Computed values

We ran vdW-DF-C09 on Ru2Ni6GeSi3 in Pm (remark: doubtful: it includes the strain energy of another functional's geometry) and found that its enthalpy of formation is -0.45 eV/atom. When Hg2NaAlAs2 in Ibam is calculated with MACE-MPA-0 (machine-learned potential), the enthalpy of formation is -0.16 eV/atom. When AlB2-type vanadium diboride in P6/mmm is calculated with MACE-MPA-0 (machine-learned potential), the enthalpy of formation is -0.74 eV/atom. Measurements on it find a formation enthalpy of -212.1 kJ/mol, or -0.7328 eV/atom (298 K, solute-solvent drop calorimetry). When PtSiCSn in P3m1 is calculated with PBE (remark: doubtful: it includes the strain energy of another functional's geometry), the enthalpy of formation is 0.25 eV/atom. We ran PET-OMat-S (machine-learned potential) on SrBi2 in Cmcm and found that its enthalpy of formation is -0.57 eV/atom. We ran PBE on ScLuO3 in I4/mcm and found that its enthalpy of formation is -2.81 eV/atom. We ran PET-OMat-S (machine-learned potential) on CrHg6 in Fm-3m and found that its enthalpy of formation is 0.22 eV/atom. When InTe (indium monotelluride) in P63/mmc is calculated with r2SCAN (remark: doubtful: it includes the strain energy of another functional's geometry), the enthalpy of formation is -0.47 eV/atom. As measured, InTe (I4/mcm) has a formation enthalpy of -17.2 kcal/mol (298 K). When In2GaAl2P5 in R3m is calculated with PBE (remark: doubtful: it includes the strain energy of another functional's geometry), the enthalpy of formation is -0.39 eV/atom. When Pb2GaNbO6 in Amm2 is calculated with PBEsol, the enthalpy of formation is -1.91 eV/atom. We ran PET-OMAD-S (machine-learned potential) on ScAl4GaN6 in P3m1 and found that its enthalpy of formation is -1.35 eV/atom. We ran PBE on K2SbNbO6 in Pmm2 (remark: doubtful: it includes the strain energy of another functional's geometry) and found that its enthalpy of formation is -1.86 eV/atom. We ran PBEsol on BaHfN2 in R3m and found that its enthalpy of formation is -1.07 eV/atom. We ran PET-OMAD-S (machine-learned potential) on ordered Ge0.5Si2.5N4 in Pm and found that its enthalpy of formation is -1.07 eV/atom. We ran r2SCAN on HfTaW4 in F-43m (remark: doubtful: it includes the strain energy of another functional's geometry) and found that its enthalpy of formation is -0.07 eV/atom. When NbPt2Si3 in Pmc21 is calculated with LDA, the enthalpy of formation is -0.73 eV/atom.